ScSbTe$_3$, ultrathin sheet, two layers, turned 180°, Te over Sb | HSE06 (remark: doubtful: the step to a band edge, which was taken from another method's bands, may not hold here) | calculated band gap 0.28 eV
Pt2GeSi (space group Pmn21) | MACE-MPA-0 (machine-learned potential) | formation energy -0.59 eV/atom
ordered InSe$_{0.5}$S$_{0.5}$, ultrathin sheet, two layers, turned 180°, S over In | PBE+D3(BJ) | binding energy of the two layers 0.292 J/m²
TiMoSe$_2$S$_2$ (space group No. 156), 4 + 4 superlattice | GFN1-xTB (tight binding) (remark: doubtful: it relaxed to a cell whose proportions differ from the given one's by over 8%) | calculated band gap 0.00 eV
GeSSe, ultrathin sheet | PBEsol+D3 (remark: doubtful: the gap is so narrow that the bands may be crossed or inverted) | calculated smallest direct gap 0.694 eV
ZrHfCN (space group No. 123) | SCAN | calculated band gap 0.00 eV
ZrSnSe$_2$S$_2$ (space group No. 35), 2 + 2 superlattice | PBEsol | density 4.857 g/cm³ | mean distance to the nearest neighbour 2.545 Å | lattice constant a 8.711 Å | lattice constant b 8.837 Å | lattice constant c 7.674 Å | mean distance from S to its 3 nearest neighbours 2.559 Å
In$_3$GaSe$_2$S$_2$ (space group No. 156) | LDA | mean electron effective mass 0.10 m_e
L10 NiFe | PBE | net magnetic moment 1.62 μB/atom; vs experimental value: Fe0.5Ni0.5 (alloy, Fm-3m): saturation moment per atom = 1.65 μB (magnetisation)
intermetallic BaAuBi (space group No. 194) | PET-OMAD-S (machine-learned potential) | volume 31.8 Å³/atom; vs experimental value: volume = 31.84 Å³/atom (diffraction)
CsCl-type CsI (space group No. 221) | PET-OMat-S (machine-learned potential) | volume 51.1 Å³/atom; vs experimental value: volume = 47.62 Å³/atom (diffraction)
ordered GaSe$_{0.5}$S$_{0.5}$, ultrathin sheet, two layers, parallel, Se over S | LDA (remark: doubtful) | ionization energy 6.08 eV
NbWSeSTe₂ (space group P3m1, #156), superlattice with a 2 + 2 repeat | PBE+D3(BJ) (remark: doubtful) | density of states within about 0.4 eV of the Fermi level 0.467 states/eV per atom
magnesium cadmium phosphide Mg$_2$CdP$_2$ (space group No. 115) | PBEsol | formation energy -0.38 eV/atom
cobalt nickel silicide CoNiSi$_4$ (space group No. 166) | r2SCAN | volume 12.6 Å³/atom
Au3CuSn2Sb2 (space group P2/m), 1 + 1 superlattice | PBE+D3(BJ) | volume 22.0 Å³/atom